Calculated properties

HfZrRuCo (F-43m) | MS0 | ΔH<sub>f</sub>: -0.67 eV per atom
La2GeCl2 (R-3m) | r²SCAN (remark: doubtful: it includes the strain energy of another functional's geometry) | ΔH<sub>f</sub>: -1.98 eV per atom
VW<sub>2</sub>ZrC<sub>4</sub> (C2/m) | PBEsol | calculated energy band gap: 0.00 eV
ilmenite-type MgSiO<sub>3</sub> | r²SCAN (remark: doubtful) | direction-averaged hole mass m<sub>h</sub> (harmonic mean): 2.342 mₑ
NiRhMnHf (F-43m) | r²SCAN | density of states within about 0.2 eV of the Fermi energy: 0.718 states/eV per atom | mean Fermi velocity ⟨v<sub>F</sub>⟩: 4.362 10⁵ m/s | spin polarization near the Fermi level: -12.35 % | largest single-site spin moment (m<sub>max</sub>): 4.037 μB
Mn<sub>2</sub>YLaCSi<sub>2</sub> (Cm) | r²SCAN | d<sub>avg</sub> (Mn site to first-shell neighbours): 1.809 angstrom
Mo<sub>3</sub>TiS<sub>6</sub>Te<sub>2</sub> (P3m1), ε<sub>biax</sub> = +1.6% in the (0001) plane | vdW-DF2 | calculated energy band gap: 0.00 eV
Ir<sub>3</sub>RuO<sub>8</sub> (Immm), ε<sub>biax</sub> = -1% in the (100) plane | vdW-DF | cell volume per atom: 11.0 Å³/atom
ordered KZr<sub>0.5</sub>Ti<sub>0.5</sub>O<sub>3</sub> (Cm), uniaxial [100] strain of +1.6%, laterally clamped | DD-r²SCANH | calculated energy band gap: 4.85 eV
Al<sub>4</sub>Cu<sub>2</sub>Fe (R3m), ordering with R3m symmetry, 75% of pairs unlike | PET-OMat-S (machine-learned potential) | cell volume per atom: 14.0 Å³/atom
NiO (R-3m), uniaxial [1-100] strain of +1.5%, laterally clamped | RS-DDH (remark: doubtful: the step to a band edge, which was taken from another method's bands, may not hold here) | calculated energy band gap: 2.79 eV [expt.: unstrained NiO (R-3m): band gap = 4.0 eV (powder, O K-edge x-ray emission and absorption)]
Mn<sub>3</sub>VNb<sub>2</sub> (P6<sub>3</sub>/mmc), parallel spins | r²SCAN | calculated energy band gap: 0.00 eV
BiGaO<sub>4</sub> (Cmmm) | SCAN+rVV10 | ΔH<sub>f</sub>: -1.36 eV per atom
C<sub>6</sub>H<sub>8</sub>N<sub>2</sub>O<sub>3</sub> (C2/c) | rVV10 | effective mass of electrons: 3.23 mₑ
Pb<sub>4</sub>Ni (P3<sub>1</sub>21) | r²SCAN | density of states within about 0.4 eV of the Fermi energy: 0.502 states/eV per atom
Sn<sub>3</sub>VTi<sub>4</sub> (I4/mmm) | PBEsol | bulk modulus B<sub>0</sub>: 119 GPa
FeMnCs<sub>2</sub>C<sub>6</sub>N<sub>6</sub> (Fm-3m) | LDA | net magnetization: 0.31 μB per atom
Cu<sub>3</sub>Au<sub>4</sub>Ru (Pmmm) | HSE06 | calculated energy band gap: 0.00 eV
Ni<sub>2</sub>PtFe (P4/mmm) | rSCAN | density of states within about 0.2 eV of the Fermi energy: 0.579 states/eV per atom | spin polarization near the Fermi level: -52.27 % | largest single-site spin moment (m<sub>max</sub>): 3.287 μB
Sc5Pt4Zn (P4/mmm) | MS-PBEl (remark: doubtful: it includes the strain energy of another functional's geometry) | ΔH<sub>f</sub>: -1.09 eV per atom
Sn<sub>2</sub>FeBa<sub>3</sub>O<sub>9</sub> (P-3m1) | HSE06 | calculated energy band gap: 0.00 eV
Ti<sub>2</sub>NbSi<sub>2</sub>C<sub>5</sub> (P3m1) | MACE-MPA-0 (machine-learned potential) | c<sub>44</sub>: 46.25 GPa | ν<sub>H</sub>: 0.334 | polycrystalline longitudinal sound velocity: 7.401 km s⁻¹ | aggregate shear-wave velocity V<sub>S</sub>: 3.693 km s⁻¹ | θ<sub>D</sub>^el: 534.2 K
TiNi4Zn2Ge (P4/mmm), P4/mmm order with 100% unlike pairs | PBEsol | density of states within about 0.4 eV of the Fermi energy: 0.673 states/eV per atom
Ni<sub>2</sub>Ca<sub>3</sub>O<sub>6</sub> (R-3c) | r²SCAN | ΔH<sub>f</sub>: -2.31 eV per atom